## Ag3NbSeTe3 (space group Ima2)
HSE results
V/N: 33 Å^3/atom

## SbNO2H6 (space group #65)
r²SCAN results
remark: doubtful: it includes the strain energy of another functional's geometry
E_f: 0.6 eV atom⁻¹

## C16H15 (space group #2), at 1.5 GPa
DD-RSH-CAM results
computed direct band gap: 2.352 eV

## monoclinic tetrathiafulvalene (C6H4S4)
r²SCAN+D3(BJ) results
hole effective mass m_h* harmonically averaged over directions: 2.054 m_e

## HfMo2Se8 (space group #164)
TPSS results
remark: doubtful
average electron effective mass: 0.79 m_e

## Cd2InVAs4 (space group #82)
HSE03 results
remark: doubtful: the k-points may have missed a band edge, or a crossing of bands
computed direct band gap: 0.847 eV

## Rb3RhO4 (space group #139)
MACE-MPA-0 (machine-learned potential) results
bulk modulus: 32 GPa

## H5AsCl2 (space group Imm2)
SevenNet-l3i5+D3(BJ) (machine-learned potential) results
arithmetic mean of the Voigt and Reuss shear moduli: 3.43 GPa
Young's modulus (Voigt–Reuss–Hill average): 9.28 GPa
polycrystalline Poisson's ratio ν (Hill average): 0.352

## KNp2Se6 (space group #71)
LDA results
remark: doubtful: it includes the strain energy of another functional's geometry
E_f: -0.9 eV atom⁻¹

## MnPtSe3S (space group #6), spins parallel
rev-vdW-DF2 results
maximum site-projected spin moment: 2.776 μB

## CV2 (space group #164), -2% biaxial strain in the (11-20) plane
HSE results
V/N: 10 Å^3/atom
measured: unstrained CV2 (Pbcn): volume = 10.99 Å³/atom (diffraction)

## NiCN2 (space group #194)
SevenNet-l3i5 (machine-learned potential) results
V/N: 10 Å^3/atom
measured: volume = 9.98 Å³/atom (293 K, diffraction)